Simulation summary

According to DFT-HSE06, AlYO$_3$ (Pmc2$_1$, No. 26) has a theoretical E$_{gap}$ of 6.1 eV.
At the PET-OMat-S (machine-learned potential) level, Cu$_3$Co$_7$ (Amm2, No. 38) shows a Voigt–Reuss–Hill shear modulus of 74.22 GPa, an E$_{VRH}$ of 195.4 GPa, a highest Γ-point phonon frequency of the simulation cell of 275.2 cm^-1, a Poisson's ratio from the Hill-averaged bulk and shear moduli of 0.316, a longitudinal wave speed c$_L$ in a polycrystal of 5.538 km s⁻¹ and an aggregate shear-wave velocity V$_S$ of 2.872 km s⁻¹.
According to DFT-r2SCAN, the (11-20) surface plane of ordered Mg$_{0.5}$Hg$_{0.5}$I (R-3m, No. 166) (10.2 Å film) has a γ$_{surf}$ of 0.1 J/m^2.
According to DFT-PBEsol, a neutral native Ge interstitial in Cu$_2$Ge (P4/nmm, No. 129) (24-atom cell) has an average DOS within approximately ±0.4 eV of the Fermi level of 0.294 states/eV per atom.
At the DFT-PBEsol level, neutral Li at an interstitial site in SnGe$_{11}$ (Pmm2, No. 25) (24-atom cell, Ge-rich) (remark: doubtful) shows a formation energy of 0.0 eV.
At the r2SCAN+rVV10 level, a W atom occupying a Bi lattice site in Bi$_2$Ge$_3$O$_9$ (P6$_3$/m, No. 176) (1 in 4) shows a net μ$_{spin}$ per cell of 3 μ_B and a largest local magnetic moment (spin contribution) of 1.519 μ_B.
At the DFT-r2SCAN level, a Hf atom occupying a Ti lattice site (6-fold site) in NiTi$_2$ (Fd-3m, No. 227) (1 in 16) shows an average DOS within approximately ±0.4 eV of the Fermi level of 1.178 states/eV per atom.
According to rev-vdW-DF2, a P atom occupying a Se lattice site (3-fold site) in orthorhombic Sb$_2$Se$_3$ (Pnma, No. 62) (1 in 24) has a substitution energy of 1.4 eV.
At the HISS+SOC level, the (100) surface plane of HfMg$_2$O$_4$ (C2/m, No. 12) (5.3 Å film) shows an E$_{vac}$ − E$_{VBM}$ of 7.8 eV.
At the DFT-HSE06 level, MgO$_2$ (Pa-3, No. 205) shows a theoretical largest spacing between adjacent energy levels near the Fermi level of 6.353 eV and a theoretical gap between the highest occupied and lowest unoccupied levels of 6.353 eV. Experimentally, MgO2 (Pa-3) has an optical gap of 4.41 eV (nanostructure, UV-Vis absorption).
At the SevenNet-l3i5 (machine-learned potential) level, Sr2Pd4ZnSi3 (P-4m2) shows a Voigt–Reuss–Hill shear modulus of 22.46 GPa, an E$_{VRH}$ of 62.14 GPa, an elastic stiffness coefficient c$_{11}$ of 113.0 GPa, an elastic stiffness coefficient c$_{12}$ of 68.38 GPa, an elastic stiffness coefficient c$_{13}$ of 80.88 GPa and an elastic stiffness coefficient c$_{33}$ of 116.3 GPa.
At the DFT-HSE06 level, KAsF$_6$ (C2/m, No. 12) shows a theoretical lowest direct band-gap energy E$_{dir}$ of 8.359 eV.